First-principles data

Measurements on ZnWO4 (P2/c) find a formation enthalpy of -1231 kJ/mol (298 K, Kubaschewski's thermochemical tables). Within GGA-PBEsol, monoclinic ZnWO4 (remark: doubtful: it includes the strain energy of another functional's geometry) is found to have an E_form of -1.97 eV per atom.
Within rSCAN, a nanosheet of MoSeTe in P-3m1 (1 ML) (remark: doubtful: it includes the strain energy of another functional's geometry) is found to have an E_form of -0.50 eV per atom.
AlIn5P3As3 in Cm was studied in PET-OMat-S (machine-learned potential), where its E_form equals -0.26 eV per atom.
Within r²SCAN, ordered Sn0.5Ge0.5 in F-43m (remark: doubtful: it includes the strain energy of another functional's geometry) is found to have an E_form of 0.03 eV per atom.